First-principles data

When SnCuMg<sub>6</sub> in No. 38 (+2% isotropic strain within the (001) plane) is calculated with GGA-PBE, the density of states N(E) averaged over approximately E<sub>F</sub> ± 0.2 eV is 0.400 states/eV per atom and the avg. in-plane stress (+ = tension) is 1.145 GPa.
We ran PET-OMat-S (machine-learned potential) on GaInN<sub>2</sub> in No. 156 (lattice fixed to that of InAlN<sub>2</sub>) and found that its C44 is 57.02 GPa.
We ran SevenNet-0 (machine-learned potential) on MgBeO<sub>2</sub> in No. 156 and found that its softest optical mode frequency at q = 0 (negative if unstable) is 74.53 cm^-1.
When MgSiN2 (wurtzite-derived orthorhombic, Pna21) at ambient pressure is measured, the highest zone-centre phonon is 1026 cm⁻¹ (powder, Raman). We ran GGA-PBE on chalcopyrite MgSiN2 in I-42d (at 5 GPa) (remark: without LO-TO splitting) and found that its highest optical phonon frequency at Γ is 874 cm^-1.
When HfZrO4 in P-4m2 (+1.5% biaxial strain in the (100) plane) is calculated with MACE-MPA-0 (machine-learned potential), the strain-induced change in total energy is 3.534 meV/atom and the avg. in-plane stress (+ = tension) is 3.158 GPa.
When gallium-I (+1% [010] uniaxial strain) is calculated with GGA-PBEsol, the density of states N(E) averaged over approximately E<sub>F</sub> ± 0.2 eV is 0.212 states/eV per atom, the mean magnitude of the group velocity on the Fermi surface is 8.051 10⁵ m/s, the strain-induced change in total energy is 0.651 meV/atom and the uniaxial stress (tension positive) is 1.127 GPa.
We ran GGA-PBEsol on CoPtSi<sub>4</sub> in No. 166 and found that its atomic volume is 14.1 Å³/atom.
When a two-dimensional structure of Bi<sub>2</sub>STe<sub>2</sub> is calculated with PBE+D3(BJ) (remark: doubtful), the electron affinity χ is 4.89 eV.